First-principles data

the Hf-Zr-Ag compound HfZrAg (P4/mmm, #123) was studied in DFT-PBEsol, where its atomic volume equals 20.2 Å³/atom. Within DFT-PBEsol, Pb7SnS6Se2 (P2/m) (+3% biaxial strain in the (100) plane) is found to have an atomic volume of 27.0 Å³/atom. Within HSE06+D3, C12H14Cl2N2O8 (P-1) (at 3 GPa) is found to have an atomic volume of 8.8 Å³/atom. As measured, C12H14Cl2N2O8 (P-1) at ambient pressure has a volume of 10.17 Å³/atom (120 K, diffraction). Within PET-OMAD-S+D3(BJ) (machine-learned potential), C₈H₆O₄ (P-1, #2) is found to have an atomic volume of 9.2 Å³/atom. In the lab, it shows a volume of 9.85 Å³/atom (298 K, diffraction). Within EAM (force field), the Ta-Mo compound Ta₂Mo₅ (R-3m, #166) (biaxially strained by -2% in the (10-10) plane) is found to have an atomic volume of 15.9 Å³/atom. Within r2SCAN+D3(BJ), CaSn₂Zn₃O₆ (calcium tin zinc oxide) (P4mm, #99) is found to have an atomic volume of 15.6 Å³/atom. Within DFT-r2SCAN, VMn₃Se₆ (vanadium manganese selenide) (R-3, #148) is found to have an atomic volume of 20.9 Å³/atom. Nb4Ga4BiSb3 (I4mm) was studied in DFT-PBEsol, where its atomic volume equals 19.1 Å³/atom.